Computed values

Calculations on silicon phosphide (SiP) in R-3m (-1% equibiaxial strain in (0001)) with r²SCAN+D3(BJ) yield a lattice constant a of 3.481 Å, a c-axis length of 22.72 Å, a mass density of 2.467 g/cm^3, a mean nearest-neighbour distance of 2.244 Å, a minimum first-shell distance around P of 2.244 Å and a maximum first-shell bond length around phosphorus of 2.244 Å. Experiment gives unstrained SiP (Cmc21) a density of 2.4 g/cm³ (powder).
With DFT-PBEsol, we obtain for SnTiBa₂O₆ in Amm2 (remark: without LO-TO splitting) a highest phonon wavenumber at q = 0 (without LO–TO splitting) of 687 1/cm.
Calculations on In₂Ti₃ in R-3m with DFT-PBEsol yield a minimum optical phonon frequency ω_min at the Γ point (imaginary modes negative) of 108.9 1/cm.
Calculations on Ir₃Ru₂NiSc₆ in C2/m (+1% strain applied along the [010] axis) with DFT-r2SCAN yield a volume of 16.4 Å3/atom.
Calculations on LiNaCs₂S₂ in P-4m2 with DFT-PBEsol yield a computed band-gap energy of 2.61 eV.
With evGW0@PBEsol, we obtain for Ga₂InSc₃N₆ in P3m1 a computed minimum direct band gap of 2.158 eV.
Calculations on ScAgO2 in P63/mmc (at 4 GPa) with Hartree-Fock yield a computed band-gap energy of 11.61 eV. Experiment gives ScAgO2 (R-3m) at ambient pressure an optical gap of 3.8 eV (powder, diffuse reflectance).
Calculations on AgFr₂SbBr₂Cl₄ in I4/mmm with DFT-r2SCAN yield an εs of 12.5.
With MACE-MPA-0 (machine-learned potential), we obtain for BeBaGeO₄ in Cm a formation energy of -2.56 eV per atom.
Calculations on SnKH in Ama2 with DFT-HSE06 yield a lattice constant a of 4.665 Å, a b lattice parameter of 13.15 Å, a c-axis length of 5.513 Å, a mass density of 3.119 g/cm^3, a mean nearest-neighbour distance of 2.087 Å and a minimum first-shell distance around Sn of 1.803 Å.
Calculations on Ni₂Pt₂Co in I4mm with DFT-PBEsol yield a near-Fermi-level density of states (DOS, window half-width ≈ 0.2 eV) of 1.341 states/eV per atom, a spin polarization near the Fermi level of -60.10 %, a G_VRH of 107.2 GPa, a Young's modulus (Voigt–Reuss–Hill average) of 281.3 GPa, an elastic modulus C11 of 432.3 GPa and an elastic modulus C12 of 135.9 GPa.
Calculations on Pb₃STeSe in C2/m with vdW-DF-cx (remark: doubtful: it includes the strain energy of another functional's geometry) yield an energy of mixing ΔE_mix (reference states: Pb₃STe₂ and Pb₃SSe₂, both in space group P-3m1) of 12.92 meV per atom.
With rev-vdW-DF2, we obtain for Sr₃BaH₄N₄ in Imm2 a volume of 16.1 Å3/atom.
Calculations on CuSn₃O₄ in Amm2 with LAK yield a near-Fermi-level density of states (DOS, window half-width ≈ 0.2 eV) of 0.238 states/eV per atom.
With DFT-PBEsol, we obtain for chalcopyrite ZnGeSb₂ in I-42d (-1.5% equibiaxial strain in (001)) (remark: without LO-TO splitting) a highest phonon wavenumber at q = 0 (without LO–TO splitting) of 226 1/cm.
With PBEsol+D3(BJ), we obtain for GaLi₂F₅ in P4/mmm a computed band-gap energy of 4.80 eV.
Calculations on SnTe₃ in P4/mmm with SevenNet-0 (machine-learned potential) yield a formation energy of -0.14 eV per atom.
Calculations on Zn₃LaCd₂ in P6/mmm with PET-OMat-S (machine-learned potential) yield a G_VRH of 27.99 GPa, a Young's modulus (Voigt–Reuss–Hill average) of 72.59 GPa, an elastic modulus C11 of 94.32 GPa, an elastic modulus C12 of 47.33 GPa, an elastic modulus C13 of 38.56 GPa and an elastic modulus C33 of 98.19 GPa.
Calculations on TiHf₂Te₆ in P-3m1 (-1% equibiaxial strain in (0001)) with PBEsol+DMFT yield a long-time d-shell moment in the paramagnet (maximum over sites) of 0.118 Bohr magnetons, a largest instantaneous d-shell magnetic moment of 1.529 Bohr magnetons and a quasiparticle mass enhancement 1/Z of 1.084.
Calculations on BaFeSO6 in P312 with DFT-PBEsol (remark: doubtful: the gap is so narrow that the bands may be inverted) yield a hole conductivity effective mass (directional harmonic mean) of 2.069 m₀.
With PET-OMAD-S (machine-learned potential), we obtain for L12 MgAg₃ in Pm-3m a volume of 16.9 Å3/atom. In experiments on it, the volume is 17.34 Å³/atom (diffraction).
Calculations on CdHg₄Se₂Te₃ in Imm2 (-1% equibiaxial strain in (010)) with Stillinger-Weber (force field) yield a minimum optical phonon frequency ω_min at the Γ point (imaginary modes negative) of 32.11 1/cm.
With DFT-r2SCAN, we obtain for CdNa₂F₆ in Fm-3m a mass density of 3.696 g/cm^3, a mean nearest-neighbour distance of 2.193 Å, a lattice constant a of 7.881 Å and an average distance from the Na site to its 12 nearest neighbors of 2.787 Å.
With DFT-HSE06, we obtain for Cd₂OSe in I-42d a computed band-gap energy of 0.83 eV.